Computed values

Calculations on ordered Mg₀.₇₅Hg₀.₂₅Se (P-43m) with DFT (LDA) yield an electron band mass of 0.13 m0.
When unstrained NSc (Fm-3m) is measured, the volume is 10.94 Å³/atom (diffraction). Calculations on rock-salt NSc (Fm-3m) (+1.6% uniaxial strain along [110]) with DFT-PBEsol yield a volume per atom of 11.2 Å³/atom.
With LDA (VWN), we obtain for LuO₃Y (P3m1) (remark: doubtful) an electron band mass of 0.80 m0.
With DFT-PBEsol, we obtain for Si₄VW (P4/mmm) a volume per atom of 13.0 Å³/atom.
Calculations on BeS₂Zn (P-4m2) (-1.2% uniaxial strain along [100]) with PET-OMAD-S (machine-learned potential) yield a ΔE vs. the undeformed cell of 0.910 meV atom⁻¹ and an axial stress under uniaxial loading (tensile positive) of -1.466 GPa.
With EAM (force field), we obtain for Al₃CuPt (P3m1) a softest optical mode frequency at q = 0 (negative if unstable) of 61.97 cm⁻¹.
Calculations on AlBNP (R3m) (+1.5% shear strain between [1-100] and [0001]) with r2SCAN+D3(BJ) yield a ΔE vs. the undeformed cell of 0.730 meV atom⁻¹ and a shearing stress of 1.373 GPa.
When SZn (F-43m) is measured, the band gap is 3.66 eV (zincblende, 300 K, direct). With HSE06@PBE, we obtain for zinc-blende SZn (F-43m) a computed Eg of 3.40 eV.